| compound | symmetry | case | method | result | measured |
|---|---|---|---|---|---|
| Ti2MoIrSi4 (titanium molybdenum iridium silicide) | Pm | - | PET-MAD-S 1.6 (machine-learned potential) | polycrystalline shear modulus in the Voigt-Reuss-Hill approximation 64.11 GPa; E_VRH 170.4 GPa | - |
| ordered MgSn0.5Si0.5O3 | R3 | - | DFT-PBEsol | C13 74.29 GPa; C33 257.4 GPa; C44 80.10 GPa; Poisson's ratio (Hill) 0.258; longitudinal wave speed c_L in a polycrystal 7.785 km s⁻¹; polycrystalline transverse sound velocity 4.444 km s⁻¹ | - |
| ordered Mg0.5Hg0.5Se5 | C2/m | - | SevenNet-l3i5 (machine-learned potential) | V/N 27.6 Å3/atom | - |
| CsAu | Pm-3m | -0.75% uniaxial strain along [111] | DFT (LDA) | a-axis length 4.050 Å; theoretical density 8.244 g/cm³; ⟨d_NN⟩ 3.486 Å; distance from gold to the closest atom in its first coordination shell 3.486 Å; longest Au bond length in the first coordination shell 3.515 Å; mean transverse normal strain 0.161 % | unstrained CsAu (CsCl type, Pm-3m): a = 4.263 Å, density = 7.065 g/cm³ |
| Hg3SeTe2 | P3m1 | -3.6% uniaxial strain along [0001] | optB88-vdW | V/N 34.1 Å3/atom | - |
| ordered Ga0.5Al0.5N | P3m1 | P3m1 order with 38% unlike pairs | PET-OMAD-S (machine-learned potential) | formation energy per atom -1.05 eV per atom | - |
| Ga | Cmce | -1.5% biaxial strain in the (001) plane | PET-OMAD-S (machine-learned potential) | min. optical phonon freq. at Γ (imag. as negative) 81.93 cm^-1 | - |
| NbN (niobium nitride) | Fm-3m | - | DFT-PBEsol | C44 86.37 GPa; Poisson's ratio (Hill) 0.309; longitudinal wave speed c_L in a polycrystal 7.932 km s⁻¹; polycrystalline transverse sound velocity 4.170 km s⁻¹; elastic-constant Debye temperature T_D 635.2 K | C44 = 117 GPa (295 K, neutron scattering), Poisson's ratio = 0.26 (sound velocity), Debye temperature = 363 K (calorimetric, heat capacity); NbN (hexagonal epsilon-NbN, P63/mmc): longitudinal speed of sound = 8.77 km/s (ceramic, 300 K, ultrasonic interferometry), transverse speed of sound = 4.91 km/s (ceramic, 300 K, ultrasonic interferometry) |
| ScBAs2 | Cm | - | DFT-PBE | density of states N(E) averaged over approximately E_F ± 0.4 eV 0.257 states/eV per atom | - |
| Al2NP | P-6m2 | - | PBE+D3(BJ) | formation energy per atom 0.18 eV per atom | - |
| intermetallic PtPb4 | Ccce | - | PET-MAD-S 1.6 (machine-learned potential) | polycrystalline shear modulus in the Voigt-Reuss-Hill approximation 13.37 GPa; E_VRH 36.01 GPa; Poisson's ratio (Hill) 0.347; longitudinal wave speed c_L in a polycrystal 2.172 km s⁻¹; polycrystalline transverse sound velocity 1.052 km s⁻¹; elastic-constant Debye temperature T_D 115.7 K | - |
| ZrSiO4 | F-43m | - | DFT-r2SCAN | formation energy per atom -3.25 eV per atom | ZrSiO4 (I41/amd): formation enthalpy = -2034 kJ/mol |